First-principles data

Crystal & Symmetry & Case & measured & Functional & Remark & Result \\
\hline
Al$_3$In$_2$N$_7$Sc$_2$ & No. 139 & - & - & GGA-PBEsol & - & direction-averaged hole mass m$_h$ (harmonic mean) 0.534 m₀ \\
AlNiPtRu & No. 216 & - & - & MACE-MPA-0 (machine-learned potential) & - & formation energy per atom -0.24 eV per atom \\
CoFe$_5$Ni & No. 8 & -1.5% (100) biaxial strain & - & MEAM (force field) & - & energy difference ΔE with respect to the unstrained lattice 3.093 meV atom⁻¹; half-trace of the in-plane stress tensor (compression negative) -2.656 GPa \\
CuScTe$_2$ & No. 122 & - & - & vdW-DF3-opt1 & - & V/N 29.8 Å3/atom \\
barium lithium orthosilicate & No. 121 & +2% (100) biaxial strain & - & GGA-PBEsol & - & median ħω of optical transitions 10.24 eV; energy difference ΔE with respect to the unstrained lattice 3.479 meV atom⁻¹; half-trace of the in-plane stress tensor (compression negative) 2.439 GPa \\
C$_{26}$H$_{34}$N$_4$ & No. 2 & at a pressure of 1 GPa & - & HSE06+D3 & - & calculated E$_g$ (direct) 2.370 eV; direction-averaged hole mass m$_h$ (harmonic mean) 1.484 m₀ \\
InLaS$_2$ & No. 166 & at a pressure of 1.5 GPa & - & r²SCAN & - & V/N 28.1 Å3/atom \\
Fe$_2$HfO & No. 65 & two-up, one-down spin sequence & - & HLE17 & - & largest atomic spin magnetic moment 2.913 μ_B \\
V2MoO8 & Cmm2 & +2% biaxial strain in the (010) plane & - & WC & - & calculated energy band gap 0.75 eV \\
FeNaP$_2$Ru & No. 119 & - & - & GGA-PBEsol & - & electronic density of states near the Fermi level (within about 0.2 eV) 0.610 states/eV per atom \\
cadmium germanium nitride & No. 166 & - & - & MACE-MPA-0 (machine-learned potential) & without LO-TO splitting & ω$_{max}$(Γ) 782 1/cm \\
C$_3$W$_2$Zr & No. 71 & - & - & PET-OMAD-S (machine-learned potential) & - & V/N 10.9 Å3/atom \\
Co4Ga3Ge & P4/mmm & - & - & PBEsol+DMFT & - & calculated energy band gap 0.00 eV \\
BaMgZn2 & R3m & - & - & HISS & - & V/N 28.3 Å3/atom \\
Co$_2$FeNi & No. 123 & - & - & MACE-MPA-0 (machine-learned potential) & without LO-TO splitting & ω$_{max}$(Γ) 239 1/cm \\
La2Sc2HfZrPt4 & C222 & - & - & HSE06 & - & formation energy per atom -1.08 eV per atom \\
Al$_8$CN$_4$S$_2$Si & No. 38 & -4.5% strain along [100], no Poisson relaxation & - & HSE06 & - & electronic density of states near the Fermi level (within about 0.4 eV) 0.061 states/eV per atom \\
Cu$_2$NiO$_2$ & No. 15 & UUDD spin arrangement & - & GGA-PBEsol & - & largest atomic spin magnetic moment 1.283 μ_B; energy relative to the FM-initialized state 16.82 meV per Ni atom \\
Y3TiN & Pm-3m & - & - & GGA-PBEsol & - & formation energy per atom -0.53 eV per atom \\
Ge$_2$Te$_4$Ti & No. 12 & - & - & MS2 & - & calculated energy band gap 0.00 eV \\
Ca$_8$CdGaZn$_6$ & No. 65 & - & - & PET-OMat-S (machine-learned potential) & - & V/N 25.4 Å3/atom \\
ordered PbSe$_{0.5}$S$_{0.5}$ & No. 123 & -0.75% (001) biaxial strain & - & r²SCAN & - & energy difference ΔE with respect to the unstrained lattice 1.504 meV atom⁻¹; half-trace of the in-plane stress tensor (compression negative) -1.120 GPa \\
carbon disulphide & No. 136 & - & - & evGW@r2SCAN & - & calculated energy band gap 6.15 eV \\
rh-indium sesquioxide & - & -4.5% strain along [1-100], no Poisson relaxation & unstrained In2O3 (bixbyite, Ia-3): band gap = 2.93 eV & r²SCAN & - & calculated E$_g$ (direct) 1.992 eV \\
Ag$_2$Au$_2$Cu & No. 107 & - & - & HSE06 & doubtful & electronic density of states near the Fermi level (within about 0.2 eV) 0.201 states/eV per atom \\
NbMoAuAl5 & Pmm2 & - & - & HSE06 & - & V/N 15.5 Å3/atom \\
Hg$_2$MgTe$_5$Zn$_2$ & No. 20 & - & - & LDA & doubtful: it includes the strain energy of another functional's geometry & formation energy per atom -0.36 eV per atom \\
C$_5$H$_5$NO$_3$S & No. 14 & - & b = 15.583 Å (single crystal, 298 K, single-crystal X-ray diffraction, on the paper's own axes) & r2SCAN+D3(BJ) & doubtful: two programs disagree under rVV10 & lattice parameter b 15.21 angstrom \\
cubic perovskite BaMoO$_3$ & - & - & - & TM & - & V/N 13.2 Å3/atom \\
tetrafluoromethane & No. 15 & - & - & M11 & - & calculated energy band gap 17.39 eV \\
AgPd$_4$ & No. 166 & -2% uniaxial deformation along [11-20] & - & r²SCAN & - & V/N 15.3 Å3/atom \\
IO$_6$RhSr & No. 149 & - & - & CAM-B3LYP & - & calculated energy band gap 6.78 eV \\